DFT results

B1 TaC by DFT-PBEsol => volume 11.0 Å³/atom; vs experiment: volume 11.04 Å³/atom (diffraction)
antifluorite Na2O by DFT-PBE => volume 14.6 Å³/atom; vs experiment: volume 14.25 Å³/atom (diffraction)
SnGe (F-43m, #216), under biaxial strain of -1.5% in the (001) plane by PET-OMAD-S (machine-learned potential) => volume 28.1 Å³/atom
zircon-type LuVO4 by PET-OMAD-S (machine-learned potential) => volume 12.9 Å³/atom; vs experiment: volume 12.80 Å³/atom (298 K, diffraction)
GaAlAs2 (R-3m, #166) by PET-OMAD-S (machine-learned potential) => volume 18.4 Å³/atom
Zn2SeTe (P-4m2, #115) by DFT-PBE => volume 26.4 Å³/atom
hexagonal Na3Sb (P63/mmc) by DFT-PBE => volume 29.9 Å³/atom; vs experiment: volume 29.48 Å³/atom (diffraction)
fcc Ca, under 0.5 GPa pressure by optB88-vdW => volume 39.3 Å³/atom; vs experiment: Ca (Fm-3m) at ambient pressure: volume 43.63 Å³/atom (299 K, diffraction)
gray tin (Sn), under biaxial strain of +3% in the (001) plane by DFT-PBEsol => volume 35.9 Å³/atom; vs experiment: unstrained Sn (Fd-3m): volume 34.19 Å³/atom (diffraction)
InBPSb (R3m, #160), under biaxial strain of +3% in the (0001) plane by optB88-vdW => volume 24.1 Å³/atom
diamond-cubic Ge, under 6 GPa pressure by PET-OMAD-S (machine-learned potential) => volume 21.1 Å³/atom; vs experiment: Ge (Fd-3m) at ambient pressure: volume 22.63 Å³/atom (298 K, diffraction)
cubic Laves phase LaNi2 by PET-OMat-S (machine-learned potential) => volume 16.5 Å³/atom; vs experiment: volume 16.80 Å³/atom (diffraction)
MoCu (P4/mmm, #123) by DFT-PBEsol => volume 13.3 Å³/atom
Pd (Fm-3m), at 15 GPa by DFT-PBE => volume 14.3 Å³/atom; vs experiment: Pd (Fm-3m) at ambient pressure: volume 14.71 Å³/atom (diffraction)
sphalerite ZnSe by PW91 => volume 23.4 Å³/atom; vs experiment: volume 22.76 Å³/atom (diffraction)
fluorite-type SrCl2 (Fm-3m), at 0.5 GPa by optB88-vdW => volume 28.2 Å³/atom; vs experiment: SrCl2 (Fm-3m) at ambient pressure: volume 28.23 Å³/atom (diffraction)
zinc-blende AlAs (F-43m), at 4 GPa by GFN1-xTB (tight binding) => volume 20.6 Å³/atom; vs experiment: AlAs (F-43m) at ambient pressure: volume 22.67 Å³/atom (diffraction)
TiAgAl (I4mm, #107) by DFT (r2SCAN) => volume 16.3 Å³/atom
rock-salt HgS (Fm-3m) by DFT-PBEsol => volume 20.4 Å³/atom; vs experiment: HgS (F-43m): volume 25.05 Å³/atom (diffraction)
rutile OsO2, under 5 GPa pressure by DFT (LDA) => volume 10.0 Å³/atom; vs experiment: OsO2 (P42/mnm) at ambient pressure: volume 10.75 Å³/atom (diffraction)
SrZn2Sb2 (P-3m1), +4.5% biaxial strain in the (0001) plane by DFT-PBEsol => volume 27.8 Å³/atom; vs experiment: unstrained SrZn2Sb2 (P-3m1): volume 27.06 Å³/atom (diffraction)
Ba-I by PET-OMat-S (machine-learned potential) => volume 63.9 Å³/atom; vs experiment: volume 63.44 Å³/atom (300 K, diffraction)
AlGa2 (Fm-3m, #225) by DFT-PBEsol => volume 19.3 Å³/atom
MoAl2 (P6/mmm) by DFT-PBE => volume 15.2 Å³/atom